DFT results

crystal; space group; case; experimental value; method; remark; result
PbCd3Se4; Cm; +1.2% biaxial strain in the (100) plane; -; LDA; -; "unit cell dimension a 15.04 Å; lattice parameter b 4.389 Å; cell parameter along the c axis 7.063 Å; theoretical density 6.425 g/cm^3; average nearest-neighbour interatomic distance 2.642 Å; shortest Cd–X distance (X in the first shell) 2.577 Å"
MnIn2O4; Fd-3m; -; -; LDA; -; maximum spin magnetic moment on a single atom 4.326 μB
FeAg; R-3m; +1.6% biaxial strain in the (10-10) plane; -; PBE; -; "cell parameter along the c axis 14.10 Å; theoretical density 8.833 g/cm^3; average nearest-neighbour interatomic distance 2.729 Å; shortest Fe–X distance (X in the first shell) 2.729 Å; largest Fe–ligand distance in the first coordination shell 2.844 Å; ε⊥ (normal to the (10-10) plane) -1.461 %"
HfTiGe2; Cmmm; +1.5% uniaxial strain along [010]; -; PBE; -; theoretical bandgap energy 0.00 eV
BiSbSeTe2; R3m; +3.6% biaxial strain in the (0001) plane; -; PBE+D3(BJ); -; "strain energy 16.81 meV per atom; mean in-plane normal stress in the tension-positive convention 2.355 GPa"
2H-copper indium oxide; -; -3.6% biaxial strain in the (0001) plane; -; r2SCAN+rVV10; -; "strain energy 24.07 meV per atom; mean in-plane normal stress in the tension-positive convention -8.310 GPa"
HfZrGe2O8; I-4; on the lattice of HfZrSi2O8; -; PBEsol+U; -; conduction-band effective mass 0.86 m₀
LiCuIn2Se4; I-4; -3.6% biaxial strain in the (001) plane, other dimensions held; -; PBE; -; "strain energy 20.02 meV per atom; mean in-plane normal stress in the tension-positive convention -3.699 GPa"
NaY2CuS4; Cmcm; -; -; PBEsol; -; bulk modulus 57 GPa
Al3B5As8; Cm; +1% biaxial strain in the (010) plane; -; r²SCAN; -; volume per atom 17.7 Å3/atom
WMoSi4; P2; +1.5% biaxial strain in the (100) plane; -; AM05; -; "strain energy 9.592 meV per atom; mean in-plane normal stress in the tension-positive convention 7.654 GPa"
GaAlN2; P3m1; P3m1 order with 50% unlike pairs; -; HSE06@PBE; -; theoretical bandgap energy 3.99 eV
YSc2InN4; I4/mmm; -; -; LDA; doubtful: it includes the strain energy of another functional's geometry; formation energy -1.60 eV atom⁻¹
Ga2AlPSb2; P3m1; +2.25% biaxial strain in the (0001) plane; -; PBEsol; -; volume per atom 26.8 Å3/atom
rutile germanium oxide; -; started as Pnnm; -; PBE+D3(BJ); doubtful: it includes the strain energy of another functional's geometry; energy difference ΔE with respect to the Pbcn phase -32.58 meV per atom
diamond (carbon); -; -; volume = 5.67 Å³/atom (293 K, diffraction); PBE; -; volume per atom 5.7 Å3/atom